DFT results

When inverse spinel nickel manganite (space group Imma, No. 74) is calculated with r2SCAN+rVV10, the formation enthalpy is -1.87 eV/atom.
We ran PBE on YB3 (space group P4/mbm) and found that its net magnetization is 0.00 μ_B/atom.
When fergusonite yttrium niobate (space group C2/c, No. 15) is calculated with G0W0 from r2SCAN, the theoretical smallest vertical QP gap minus fundamental QP gap (G₀W₀ without e–h interaction) is 0.13 eV.
When Fe2OBr4 (space group C2/m, No. 12) is calculated with r2SCAN+U, the density is 3.96 g/cm3 and the E_compound − E_competing phases is 63 meV/atom.
When TlMg4As3 (space group P4/mmm, No. 123) is calculated with r²SCAN, the density is 4.39 g/cm3, the E_compound − E_competing phases is 86 meV/atom and the cohesive energy E_c is 2.77 eV/atom.
When Cs2AgGaBr6 (space group P21/m) is calculated with HSE06, the theoretical band gap is 3.08 eV.
We ran r2SCAN+U on InAsF6 (space group R-3m, No. 166) and found that its net magnetization is 0.00 μ_B/atom.
We ran r2SCAN+U on Mn2TlF5 (space group Cmmm, No. 65) and found that its theoretical smallest valence-to-conduction band separation at the same k-point is 3.16 eV.
When SnNiV6 (space group Pm-3, No. 200) is calculated with r²SCAN, the formation enthalpy is -0.06 eV/atom.
When RuCu3La4O12 (space group P-1, No. 2) is calculated with r²SCAN, the maximum local moment m_max is 1.47 μB, the magnetisation μ_0M is 0.14 T and the absolute value of the spin polarization at E_F is 45 %.
We ran r²SCAN on W5NbB4 (space group Pmm2, No. 25) (no spin) and found that its modulus of elasticity in shear is 202 GPa and its Young's modulus E is 504 GPa.
When Lu2YZrN4 (space group P4/mmm) is calculated with r²SCAN, the bulk modulus is 199 GPa.
As measured, CoSbS (Pbca) has a volume of 16.90 Å³/atom (diffraction). We ran r²SCAN on CoSbS (space group Pbca) and found that its mean atomic volume is 16.8 Å³ per atom.
We ran r²SCAN on FeMn3K2As4 (space group P42/mcm, No. 132) and found that its theoretical band gap is 0.00 eV.
We ran r²SCAN on AgRhCsAs (space group P4/nmm, No. 129) and found that its formation enthalpy is -0.41 eV/atom.
We ran PBE on TaBP (space group Pnma, No. 62) and found that its density is 9.47 g/cm3, its E_compound − E_competing phases is 337 meV/atom, its cohesive energy E_c is 6.37 eV/atom and its DOS(E_F) is 0.47 per eV per atom.
When β-vanadium(V) oxide is calculated with r²SCAN, the net magnetization is 0.00 μ_B/atom.
We ran r²SCAN on AlGe2O6H (space group P-1, No. 2) and found that its formation enthalpy is -2.06 eV/atom.
When Ba2Ag17 (space group R-3m) is calculated with r2SCAN+rVV10, the density is 9.12 g/cm3, the E_compound − E_competing phases is 1 meV/atom, the cohesive energy E_c is 3.16 eV/atom and the DOS(E_F) is 0.23 per eV per atom.
Experiment gives Hg2Cl2 (I4/mmm) a cohesive energy of 631.21 kJ/mol (enthalpy of atomisation at 298.15 K). Experiment gives Hg2Cl2 (tetragonal, I4/mmm) a density of 7.15 g/cm³ (293 K). We ran r2SCAN+rVV10 on mercury(I) chloride (space group Cmcm, No. 63) and found that its density is 7.43 g/cm3, its E_compound − E_competing phases is -88 meV/atom and its cohesive energy E_c is 1.77 eV/atom.
We ran r²SCAN on SrBaI3 (space group Cmc21, No. 36) and found that its mean atomic volume is 43.9 Å³ per atom.
We ran r²SCAN on sodium superoxide (space group P21/c, No. 14) and found that its maximum local moment m_max is 0.32 μB and its magnetisation μ_0M is 0.29 T.
When BeSr2TeO6 (space group Fm-3m, No. 225) is calculated with TASK, the theoretical min. direct gap minus E_g (TASK mGGA) is 0.00 eV.
We ran r²SCAN on Ni2PaB2C (space group I4/mmm, No. 139) and found that its mean atomic volume is 10.8 Å³ per atom.